Computed values

When alpha-Ta$_{2}$C(10$\bar{1}$0) [P$\bar{3}$m1] (film 10.7 angstroms in thickness) is calculated with DFT (PBE), the DOS within ~0.2 eV of E$_{F}$ is 0.624 states/eV per atom.
We ran DFT (LDA) on GaAlO$_{3}$ [R3m] (remark: doubtful: it includes the strain energy of another functional's geometry) and found that its formation energy per atom is -2.56 eV per atom.
When C [Fd$\bar{3}$m] is calculated with DFT (PBEsol), the theoretical E$_{gap}$ is 4.02 eV. In the lab, it shows a band gap of 5.5 eV (diamond, 300 K).
We ran DFT (PBEsol) on Al substituting for Ge (site 1 of 2) in Ge5SiN8 [I-4] (1 in 10) (remark: doubtful: the moment doesn't fit the electron count, so bands are partly filled on this k-mesh) and found that its cell spin magnetic moment is 0.706 μ_B and its highest spin moment of any atom is 0.068 μ_B.
When W$_{5}$Re$_{2}$ [C2/m] is calculated with PET-OMat-S (machine-learned potential), the wavenumber of the lowest-lying optical phonon at the Brillouin zone centre (negative if imaginary) is 78.91 cm^-1.
We ran hybrid DFT (HSE06) on PbSb$_{2}$Te$_{4}$ [R$\bar{3}$m] and found that its theoretical E$_{gap}$ is 0.43 eV.
We ran hybrid DFT (HSE06) on a 2D sheet of Zr$_{2}$S$_{2}$TeSe and found that its ionization potential (IP) is 5.75 eV.
When Sc$_{3}$C$_{2}$F [P$\bar{3}$m1] is calculated with DFT (PBEsol), the cell volume per atom is 12.8 Å³ per atom.
We ran DFT (PBE) on Sb substituting for Ge in SnGe [P63mc] (1 in 18) (remark: doubtful) and found that its DOS within ~0.4 eV of E$_{F}$ is 0.146 states/eV per atom.
We ran DFT (PBEsol) on Fe substituting for Ni in Ni [Fm-3m] (1 in 27) and found that its DOS within ~0.4 eV of E$_{F}$ is 1.386 states/eV per atom, its spin polarization near E$_{F}$ is -64.31 % and its highest spin moment of any atom is 2.737 μ_B.
When Co [Im-3m] is calculated with WC, the DOS within ~0.4 eV of E$_{F}$ is 1.465 states/eV per atom, the spin polarization near E$_{F}$ is -78.80 % and the highest spin moment of any atom is 1.800 μ_B. As measured, Co (Im-3m) has an ordered moment of 1.7 μB (film, for Co).
We ran DFT (PBEsol) on a neutral Na vacancy in monoclinic NaOH [P21/m] (24-atom cell) and found that its average outward displacement of the defect's nearest neighbors is -0.148 angstrom and its maximum change in position of a host atom is 0.997 angstrom.
When ScCl$_{3}$ [R$\bar{3}$] is calculated with hybrid DFT (HSE06), the theoretical E$_{gap}$ is 5.20 eV.
When RuRhCoAl$_{3}$ [Amm2] is calculated with DFT (PBE), the DOS within ~0.2 eV of E$_{F}$ is 0.278 states/eV per atom.
We ran PBE+D3 on a 2D sheet of TlGa$_{3}$Ge$_{4}$Te$_{4}$ [Cm] (2-layer) (remark: doubtful) and found that its electron affinity is 4.14 eV.
We ran DFT (PBEsol) on Cd$_{3}$SSe$_{2}$ [P$\bar{3}$m1] and found that its formation energy per atom is -0.48 eV per atom.